crystal; space group; system; method; remark; result; measured
TiBr3; R-3, no. 148; point defect O_{i}×, 32-atom simulation cell; DFT (r2SCAN); doubtful: the average over energy may be far from the value at the Fermi level itself, and can even change the other way; electronic DOS in a window of about ±0.4 eV centered on the Fermi energy 0.302 states/eV per atom; -
Sn2SeS3; P-3m1, no. 164; -; PBE+D3(BJ); -; me* 0.42 m0; -
SiS2-type BeI2; -; -; SevenNet-l3i5+D3(BJ) (machine-learned potential); -; atomic volume 31.1 A^3/atom; volume = 34.29 Å³/atom (diffraction)
Cd4S3Te; Pmm2, no. 25; -; WC; -; theoretical band gap 0.46 eV; -
AlInBPAs2; C2221, no. 20; -; DFT-PBE; -; mean interatomic distance between aluminum and its 4 nearest neighbouring atoms 2.405 Å; -
β-MoNi4; -; -; DFT-PBEsol; -; electronic DOS in a window of about ±0.2 eV centered on the Fermi energy 1.019 states/eV per atom; -
Ru2Al3; -; (001) film, about 7 Å thick, with Co for the outermost Al; DFT-PBE; -; workfunction 4.27 eV; -
Zr3TiN4; P4/mmm, no. 123; point defect P_{N} (next to 1 Ti and 5 Zr), 1 in every 16 substituted; DFT (r2SCAN); -; substitution energy E_sub 3.73 eV; -
WMo3; Immm, no. 71; -; DFT-PBEsol; -; electronic DOS in a window of about ±0.4 eV centered on the Fermi energy 0.594 states/eV per atom; -
In2GaAs2Sb(0 1 0) surface; Imm2, no. 44; 6.4 Å slab; r2SCAN+D3(BJ); -; theoretical minimum direct energy gap 0.955 eV; -
ZrAsPS6; Pm; -; DFT (r2SCAN); -; static dielectric constant ε0 9.8; -
LiYAlSi2; Imm2, no. 44; -; PET-OMat-S (machine-learned potential); -; atomic volume 19.2 A^3/atom; -
Zn; Fm-3m; (001) surface, 9.6 Å film; DFT-PBEsol; doubtful: the k-mesh, or the interpolation on it, may be too coarse; electronic DOS in a window of about ±0.2 eV centered on the Fermi energy 0.372 states/eV per atom; -
InGa5As6; P1, no. 1; point defect Vac_{As}× (site 4 of 6), 24-atom supercell, referenced to the pure elements; MS2; doubtful: it includes the strain energy of another functional's geometry; defect formation enthalpy ΔHf 3.42 eV; -
t-Te(0001) surface; -; 15.9 Å slab; DFT-PBE; -; surface energy per unit area 0.35 J m-2; -
GaAlP2; R3m; Zn substituting for Al, 1 in 7; DFT (LDA); doubtful: it includes the strain energy of another functional's geometry; substitution energy E_sub 1.59 eV; -
K4ZnAs2; R-3m, no. 166; point defect Li_{i}×, 28-atom simulation cell; DFT-PBEsol; -; greatest distance moved by any host atom 2.924 Å; -
NiCuAl5; R3m; Zn substituting for Al (site 3 of 5), 1 in 20; PET-OMat-S (machine-learned potential); -; substitution energy E_sub 0.06 eV; -
Cd4HgS5; Cm; neutral S vacancy (site 3 of 5), 30-atom cell; HSE06@PBE; -; "theoretical max. energy gap near EF 1.413 eV; theoretical E_LUMO − E_HOMO 1.413 eV"; -
MgFeF4; Cmmm; (100) surface, 6.7 Å film; DFT (r2SCAN); -; valence band maximum below the vacuum level 5.39 eV; -
Ru3IrO8; Pmmm, no. 47; -; MACE-MPA-0 (machine-learned potential); -; formation energy -1.12 eV/atom; -
TiRuTe; F-43m; (110) surface, 10.7 Å film; PET-OMat-S (machine-learned potential); -; surface energy per unit area 1.23 J m-2; -
Al2NP; R3m, no. 160; point defect H_{i}×, 28-atom simulation cell; TPSS; -; theoretical E_LUMO − E_HOMO 0.000 eV; -
WRu; R-3m; (11-20) surface, 4.1 Å film; r2SCAN+SOC; doubtful: it includes the strain energy of another functional's geometry; surface energy per unit area 2.89 J m-2; -